DFT results

A-type Lu2O3 | MACE-MPA-0 (machine-learned potential) | mean atomic volume: 13 Å3/atom; vs experiment: Lu2O3 (I213): volume 14.02 Å³/atom (diffraction)
WMo (P4/mmm, no. 123), SL with (m, n) = (3, 3) | EAM (force field) | mean atomic volume: 16 Å3/atom
SnHf3 (Pm-3n, no. 223) | HSE06 | mean atomic volume: 22 Å3/atom
cubic ScN | r2SCAN | mean atomic volume: 11 Å3/atom; vs experiment: volume 11.46 Å³/atom (diffraction)
ScIr2Ge (I4/mmm) | PBEsol | mean atomic volume: 15 Å3/atom
CuNi5Sb2 (R-3m, no. 166) | r2SCAN+rVV10 | mean atomic volume: 13 Å3/atom
AgAuIn4 (P-6m2), 3 + 3 superlattice | PET-OMAD-S (machine-learned potential) | mean atomic volume: 22 Å3/atom
Sn4GaAlY4 (Pmmm, no. 47), SL with (m, n) = (1, 1) | r2SCAN | mean atomic volume: 26 Å3/atom
HfPtCo2Ni2 (P-4m2), 2 + 2 superlattice | PBEsol | mean atomic volume: 12 Å3/atom
Ag2In (Cmcm) | MACE-MPA-0 (machine-learned potential) | mean atomic volume: 20 Å3/atom
Hf2ZnN (R-3m) | PET-OMAD-S (machine-learned potential) | mean atomic volume: 15 Å3/atom
Al2SbAs (Cmmm, no. 65), SL with (m, n) = (1, 1) | LDA | mean atomic volume: 27 Å3/atom
WRh2Ni (Amm2) | HSE06 | mean atomic volume: 13 Å3/atom
MnLi2Br2Cl2 (Cmmm, no. 65), SL with (m, n) = (1, 1) | PBEsol | mean atomic volume: 21 Å3/atom
PtNiYB2C (Cmme, no. 67), SL with (m, n) = (1, 1) | PBEsol | mean atomic volume: 12 Å3/atom
NaCl-type CdSe | LDA | mean atomic volume: 21 Å3/atom; vs experiment: CdSe (P63mc): volume 28.05 Å³/atom (diffraction)
Nb2CaSrO6 (P4/mmm, no. 123), SL with (m, n) = (2, 2) | r2SCAN | mean atomic volume: 13 Å3/atom
NbPd (P4/nmm) | r2SCAN | mean atomic volume: 17 Å3/atom
Li2Cd2Ag (P4/m), 1 + 1 superlattice | PBEsol | mean atomic volume: 17 Å3/atom
Sn4AgCuZrHf (Pmm2, no. 25), SL with (m, n) = (1, 1) | r2SCAN | mean atomic volume: 21 Å3/atom
Sn2ZnMgSb4 (I-4, no. 82), SL with (m, n) = (3, 3) | SevenNet-0 (machine-learned potential) | mean atomic volume: 34 Å3/atom
Mn2NbHf (P4/mmm, no. 123) | r2SCAN | mean atomic volume: 15 Å3/atom
In8TeSeS2 (Pmm2, no. 25), SL with (m, n) = (2, 2) | PBEsol | mean atomic volume: 26 Å3/atom
RuOsN4 (P2/m, no. 10), SL with (m, n) = (1, 1) | PBEsol | mean atomic volume: 9 Å3/atom